Computed values

Task: estimate the GW (G0W0@PBE) result for GeSi2 (space group I-4m2) (-2% uniaxial strain along [001]).
Answer: calculated energy band gap 0.73 eV

Q: What does GFN1-xTB (tight binding) give for orthorhombic Al2As3Ga (space group Imm2)?
A: The average volume per atom is 22.4 Å³ per atom.

Task: estimate the GGA-PBEsol result for a sheet of SnS2.
Answer: mean 2D Young's modulus 70.18 N/m

Task: estimate the GGA-PBEsol result for trigonal Ge3Pb (space group P3m1) (using the SnGe3 cell parameters).
Answer: average nearest-neighbor distance 2.511 Å and mean distance between the lead site and the 4 closest atoms 2.633 Å

Q: What does DFT-LDA give for hexagonal CrGe3La (space group P63/mmc)?
A: The DOS within ~0.2 eV of EF is 0.390 states/eV per atom, the spin polarization near the Fermi level is -48.91 % and the maximum spin magnetic moment on a single atom is 1.344 μB.
When it is measured, the ordered moment is 1.22 μB (hexagonal BaNiO3-type, for Cr, neutron diffraction).

Q: What does GGA-PBE give for monoclinic CoFe3Pt4 (space group C2/m) (+0.5% [001] uniaxial strain)?
A: The DOS within ~0.2 eV of EF is 0.642 states/eV per atom, the spin polarization near the Fermi level is -40.45 %, the maximum spin magnetic moment on a single atom is 3.024 μB, the strain energy per atom is 0.257 meV/atom and the σ (uniaxial, tension positive) is 1.293 GPa.

Task: estimate the GW (G0W0@PBE) result for griceite (lithium fluoride) (P = 7.5 GPa).
Answer: calculated energy band gap 14.60 eV
In the lab, LiF (NaCl structure, Fm-3m) at ambient pressure shows a band gap of 13.6 eV.

Q: What does r²SCAN give for rhombohedral AgNi (space group R-3m) (+3% equibiaxial strain in (11-20))?
A: The calculated energy band gap is 0.00 eV.

Q: What does GGA-PBEsol give for rhombohedral Ag2BaPb (space group R-3m) (-3% [0001] uniaxial strain)?
A: The DOS within ~0.2 eV of EF is 0.305 states/eV per atom, the mean Fermi velocity ⟨vF⟩ is 6.752 10⁵ m/s and the σ (uniaxial, tension positive) is -1.098 GPa.

Task: estimate the revPBE result for tetragonal tungsten silicide (-0.5% equibiaxial strain in (100)).
Answer: lowest ω_opt(Γ) (< 0 if imaginary) 255.8 cm⁻¹

Task: estimate the SevenNet-0 (machine-learned potential) result for monoclinic GeNiPdSi (space group Pm) (+1.5% equibiaxial strain in (001)) (remark: doubtful: it relaxed to a cell whose proportions differ from the given one's by over 8%).
Answer: strain energy per atom 2.445 meV/atom and mean in-plane stress σ∥ (positive = tensile) 1.768 GPa

Q: What does DFT-LDA give for Li2Bi2Se3S (space group Imm2)?
A: The average volume per atom is 22.5 Å³ per atom.

Task: estimate the PBE0@PBE result for a two-dimensional structure of ordered Sn0.5Ge0.5S.
Answer: E_vac − E_VBM 5.39 eV

Task: estimate the PBE+U result for cubic LuNi6O8Tl (space group Pm-3).
Answer: maximum spin magnetic moment on a single atom 1.540 μB

Task: estimate the GGA-PBEsol result for orthorhombic CdCsF2I (space group Pmmm) (-0.5% equibiaxial strain in (001)).
Answer: CBM effective mass 0.35 m₀

Task: estimate the GGA-PBEsol result for hexagonal In7Li (space group P-6m2) (using the LiMg7 cell parameters).
Answer: DOS within ~0.2 eV of EF 0.398 states/eV per atom